DFT results

Task: estimate the r²SCAN, with independent particles result for Dy6Fe2In [Immm].
Answer: film's extinction coefficient k at 365 nm 2.66 and film's refractive index n at 365 nm 1.92

Q: What does r²SCAN+U give for Fe19Si12O48 [P-1]?
A: The shear modulus is 65 GPa and the Young's modulus is 168 GPa.

Q: What does r²SCAN give for ordered Mg₀.₅Hg₀.₅Te [R3m, rhombohedral]?
A: The lattice thermal conductivity along a at 300 K by the Boltzmann equation in r2SCAN is 2.04 W/(m K), the lattice thermal conductivity along b at 300 K by the Boltzmann equation in r2SCAN is 2.04 W/(m K), the lattice thermal conductivity along c at 300 K by the Boltzmann equation in r2SCAN is 1.33 W/(m K), the free path beyond which half of the heat is carried at 300 K by the Boltzmann equation in r2SCAN is 23.3 nm, the mean lattice thermal conductivity with one isotope of each element at 300 K by the Boltzmann equation in r2SCAN is 1.82 W/(m K) and the share of the heat-carrying phonons' scattering that is by four-phonon collisions at 300 K by the Boltzmann equation in r2SCAN is 31.0 %.

Q: What does TASK give for KPd2O3 [R-3m]?
A: The computed band gap is 0.80 eV.

Task: estimate the r²SCAN, at 300 K with vibrations result for Ruddlesden-Popper Sr₂TiO₄ [I4/mmm, tetragonal].
Answer: volume at 300 K with vibrations by r2SCAN 13.78 Å³ per atom
As measured, it has a volume of 13.58 Å³/atom (diffraction).

Q: What does r²SCANh give for Zn4O(AsO4)2 [P21/c]?
A: The volume is 11.9 Å³ per atom.
In the lab, it shows a volume of 11.88 Å³/atom (diffraction).

Task: estimate the r²SCAN result for ordered Mg₀.₂Zn₀.₈O [P3m1, trigonal].
Answer: shear modulus 44 GPa and Young's modulus 119 GPa

Task: estimate the r²SCAN result for Mo₅Ge₃ [I4/mcm, tetragonal].
Answer: computed band gap 0.00 eV
In experiments on it, the band gap is 0 eV (metallic, no gap).